Calculated properties

PBEsol run on MgCdZn2S4 in P3m1 finished: lattice constant a = 3.912 Å, lattice constant c = 12.89 Å, density = 3.847 g/cm³, mean distance to the nearest neighbour = 2.362 Å, shortest distance from S to its first shell of neighbours = 2.315 Å, longest distance from S to its first shell of neighbours = 2.511 Å
PBEsol run on Hf3TiN4 in P21/m, -1.2% biaxial strain in the (100) plane finished: lattice constant a = 6.313 Å, lattice constant b = 3.102 Å, lattice constant c = 8.767 Å, density = 12.37 g/cm³, mean distance to the nearest neighbour = 2.161 Å, shortest distance from Ti to its first shell of neighbours = 2.109 Å
PBEsol run on C2 Nb1 Ta1 in P4/mmm, No. 123, -1.5% biaxial strain in the (110) plane finished: lattice constant a = 3.126 Å, lattice constant c = 4.375 Å, density = 11.57 g/cm³, mean distance to the nearest neighbour = 2.188 Å, shortest distance from C to its first shell of neighbours = 2.188 Å, longest distance from C to its first shell of neighbours = 2.232 Å
PBE run on In1 Mg5 in P-62m, No. 189, +1.5% uniaxial strain along [0001] finished: lattice constant a = 5.530 Å, lattice constant c = 5.230 Å, density = 2.833 g/cm³, mean distance to the nearest neighbour = 3.192 Å, shortest distance from In to its first shell of neighbours = 3.193 Å, longest distance from In to its first shell of neighbours = 3.201 Å
PBEsol run on Ge1 O8 Ti3 in P3m1, No. 156, +1% biaxial strain in the (11-20) plane finished: lattice constant a = 5.872 Å, lattice constant c = 9.657 Å, density = 2.006 g/cm³, mean distance to the nearest neighbour = 1.786 Å, shortest distance from O to its first shell of neighbours = 1.760 Å, longest distance from O to its first shell of neighbours = 1.818 Å
r2SCAN+D3(BJ) run on ZrCl4 (zirconium tetrachloride) in P2/c, No. 13, at 6 GPa finished: lattice constant a = 5.861 Å, lattice constant b = 6.780 Å, lattice constant c = 5.912 Å, density = 3.487 g/cm³, mean distance to the nearest neighbour = 2.366 Å, shortest distance from Zr to its first shell of neighbours = 2.301 Å; vs measured: ZrCl4 (P2/c): a = 6.361, b = 7.407, c = 6.256 Å (X-ray diffraction, on the paper's own axes); ZrCl4 (P2/c) at ambient pressure: density 2.8 g/cm³ (specific gravity)
PBE run on Pd3 Pt1 Si4 in P4mm, No. 99 finished: lattice constant a = 3.404 Å, lattice constant c = 10.06 Å, density = 8.928 g/cm³, mean distance to the nearest neighbour = 2.466 Å
PBE run on Al5 Ta3 in Pmmm, No. 47, -1% biaxial strain in the (001) plane finished: lattice constant a = 3.838 Å, lattice constant b = 4.036 Å, lattice constant c = 8.384 Å, density = 8.666 g/cm³, mean distance to the nearest neighbour = 2.766 Å, shortest distance from Al to its first shell of neighbours = 2.733 Å
PBEsol run on Al1 Ga3 N2 P2 in Cmm2, No. 35, +1.2% biaxial strain in the (001) plane finished: lattice constant a = 7.095 Å, lattice constant b = 7.122 Å, lattice constant c = 4.873 Å, density = 4.399 g/cm³, mean distance to the nearest neighbour = 2.079 Å, shortest distance from N to its first shell of neighbours = 1.961 Å
r2SCAN+D3(BJ) run on 1T-TiSe2 in P-3m1, -1% biaxial strain in the (0001) plane finished: lattice constant a = 3.500 Å, lattice constant c = 6.072 Å, density = 5.306 g/cm³, mean distance to the nearest neighbour = 2.538 Å, shortest distance from Ti to its first shell of neighbours = 2.538 Å, longest distance from Ti to its first shell of neighbours = 2.538 Å; vs measured: unstrained TiSe2 (1T, P-3m1): a = 3.537, c = 6.007 Å (powder); unstrained TiSe2 (hexagonal, P-3m1): density 5.26 g/cm³
PBEsol run on Al1 B3 N3 P1 in Cm, No. 8, +2% biaxial strain in the (001) plane finished: lattice constant a = 12.46 Å, lattice constant b = 2.843 Å, lattice constant c = 4.860 Å, density = 2.698 g/cm³, mean distance to the nearest neighbour = 1.582 Å, shortest distance from N to its first shell of neighbours = 1.396 Å
PBEsol run on Al1 In1 N3 Sc1 in I4mm, No. 107, +0.5% biaxial strain in the (001) plane finished: lattice constant a = 3.166 Å, lattice constant c = 13.08 Å, density = 5.795 g/cm³, mean distance to the nearest neighbour = 2.071 Å, shortest distance from N to its first shell of neighbours = 2.024 Å, longest distance from N to its first shell of neighbours = 2.413 Å